Calculated properties

At the DFT-r2SCAN level, tetragonal AgSrBa$_2$ (No. 99) shows a ħω_p of 2.31 eV, an rms band velocity at the Fermi level of 4.26 ×10⁵ m/s, a resistivity–mean free path product (ρλ) of 40.9 ×10⁻¹⁶ Ω m², a ħω_p,min of 1.36 eV, a largest principal plasma frequency of 2.66 eV and a product of resistivity and electron mean free path along the most favourable axis of 30.9 ×10⁻¹⁶ Ω m².
When WAg2O4 (Pnn2) is measured, the optical gap is 3.22 eV (at an unstated temperature, on a commercial sample). According to G0W0 from r2SCAN, orthorhombic WAg$_2$O$_4$ (No. 34) (structure from r2SCAN relaxation) has a calculated direct gap E$_g$^dir of 3.28 eV.
At the DFT-r2SCAN level, orthorhombic CmRhIr (No. 74) shows a width of the hyperbolic region of 0.00 eV.
At the r2SCAN with HSE06 band edges level, the point defect Ti$_{Nb}$ in monoclinic NbCuO$_3$ (No. 12) (4h site at (0, 0.2, 0.5)) (remark: further charges may be stable) shows a (0/-1) defect level above the top of the valence band of 0.49 eV.
At the HSE06 + SOC level, electrons in rhombohedral BaCeO3 (R-3c) (remark: The electrons are so heavy that they may hop rather than move in bands, which the calculation assumes) shows an absolute Seebeck coefficient S(T = 900 K) at doping level N = 1e+18 cm⁻³ of -888 uV/K, an absolute Seebeck coefficient S(T = 900 K) at doping level N = 1e+19 cm⁻³ of -689 uV/K, an absolute Seebeck coefficient S(T = 900 K) at doping level N = 1e+20 cm⁻³ of -491 uV/K and an absolute Seebeck coefficient S(T = 900 K) at doping level N = 1e+21 cm⁻³ of -293 uV/K.
At the HSE06 + SOC level, holes in trigonal Ag$_2$HfP$_2$O$_8$ (No. 147) (remark: The holes are so heavy that they may hop rather than move in bands, which the calculation assumes) shows a largest ratio of power factor to scattering time at 300 K of 17 ×10¹⁰ W/(m K² s), a largest ratio of power factor to scattering time at 600 K of 16 ×10¹⁰ W/(m K² s) and a largest ratio of power factor to scattering time at 900 K of 13 ×10¹⁰ W/(m K² s).
At the HSE06 + SOC level, holes in cubic InF$_3$ (No. 221) shows an absolute Seebeck coefficient S(T = 600 K) at doping level N = 1e+21 cm⁻³ of 178 uV/K.
At the r2SCAN+rVV10 level, Cu3TeS (P21/m) shows a 44 component of the elastic stiffness tensor in Voigt notation of 6.5 GPa and a 35 component of the elastic stiffness tensor in Voigt notation of -8.1 GPa.
At the DFT-r2SCAN level, monoclinic AgPdS$_2$O$_8$ (No. 12) (T = 300 K) shows a percent of heat-carrying phonon scattering due to four-phonon processes of 10 and a coherence contribution to lattice thermal conductivity in percent of 16.
At the DFT-r2SCAN level, tetragonal AuCo$_2$Hf$_5$ (No. 140) shows an unsigned quadrupole coupling constant (QCC) of Au of 48.0 MHz and a highest Au NQR frequency of 24.0 MHz.
According to r2SCAN + SOC, monoclinic MnInBF$_6$ (No. 5) has an anisotropy constant K of 0.0007 MJ/m³ and a magnetocrystalline anisotropy (MCA) of 0.0007 meV per magnetic atom.
At the DFT-r2SCAN level, the 193Ir Mössbauer spectrum of Sr2Ca6IrPd (Fm-3m) shows an Ir Mössbauer isomer shift with respect to iridium metal of 2.57 mm/s and a quadrupole splitting ΔE$_Q$ of Ir of 0.00 mm/s.
According to HSE06 + SOC, electron transport in trigonal Zr$_2$HfSe$_6$ (No. 164) has a maximum PF/τ at 300 K with a Seebeck coefficient of at least 100 μV/K in magnitude of 17 ×10¹⁰ W/(m K² s).
At the r2SCAN + SOC level, rhombohedral MnCuTeSe (No. 160) shows a Mn orbital moment for magnetization along the b axis of 0.019 Bohr magnetons, a Te orbital moment for magnetization along the b axis of 0.028 Bohr magnetons, an orbital moment per Cu atom for M ∥ [1 0.50 0.95] of 0.003 Bohr magnetons, an orbital moment per Mn atom for M ∥ [1 0.50 0.95] of 0.014 Bohr magnetons and an orbital moment per Te atom for M ∥ [1 0.50 0.95] of 0.015 Bohr magnetons.
At the DFT-r2SCAN level, a neutral Pt vacancy in CoPt3 (Pm-3m) (Pt-rich) (remark: ends as Co on Pt's site, 4.7 Å from a vacancy of Co) shows a ΔE$_f$ of 1.13 eV.
At the DFT-r2SCAN level, monoclinic AuIr$_3$La$_6$ (No. 11) shows a principal EFG component V$_{zz}$ at the Au site of -11.7 ×10²¹ V/m², an asymmetry parameter of the electric field gradient at Au of 0.64, an unsigned quadrupole coupling constant (QCC) of Au of 154 MHz and a highest Au NQR frequency of 82.2 MHz.